First-principles data

In4GaN5 (space group I-4)
functional: PET-OMat-S (machine-learned potential)
remark: without LO-TO splitting
highest Γ-point phonon frequency: 571 cm^-1

AsPO₄ (space group I4₁/a, tetragonal), under an applied pressure of 6 GPa
functional: PBEsol
atomic volume: 9.6 Å^3/atom
lab value: AsPO4 (Pnma) at ambient pressure: volume 12.71 Å³/atom (diffraction)

Cu₂TeI₆ (space group R3̄, rhombohedral)
functional: mBJ
remark: doubtful
harmonic mean of the directional hole effective masses: 1.149 m₀

Ag2SnGeSi2P6 (space group P1), P1 order with 50% unlike pairs
functional: HSE06
remark: doubtful: it includes the strain energy of another functional's geometry
energy relative to the P1 ordering with 71% unlike pairs: -1.791 meV per atom